DFT results

Tl2SnTeS5 [Cmc21] by r²SCAN+rVV10 -> mean atomic volume 26.5 Å^3/atom
Cu2ZnGaTe4 [I-42m] by r²SCAN+rVV10 -> mean atomic volume 26.5 Å^3/atom
CuZn(SeO3)2 [P2_1/c, #14] by r²SCAN -> mean atomic volume 11.7 Å^3/atom
α-lithium aluminum hydride by r²SCAN -> mean atomic volume 11.2 Å^3/atom [experimental value: volume = 11.47 Å³/atom (diffraction)]
Sc3ZrP4 [Cmmm, #65] by r²SCAN -> mean atomic volume 18.7 Å^3/atom
Bi4I [C2/m, #12] by r²SCAN+rVV10 -> mean atomic volume 37.2 Å^3/atom
Na4HfTe4 [I-42m] by r²SCAN+rVV10 -> mean atomic volume 37.7 Å^3/atom
Na2Sr2Zn [I4/mmm] by r²SCAN -> mean atomic volume 37.5 Å^3/atom
ZrTiCu2Si4 [P4mm] by r²SCAN -> mean atomic volume 14.5 Å^3/atom
TaCoAu [I4mm, #107] by r²SCAN -> mean atomic volume 15.2 Å^3/atom
TiNiPdSn [F-43m, #216] by r²SCAN -> mean atomic volume 15.3 Å^3/atom
Cs2Li2SiS4 [P-1, #2] by r²SCAN+rVV10 -> mean atomic volume 25.9 Å^3/atom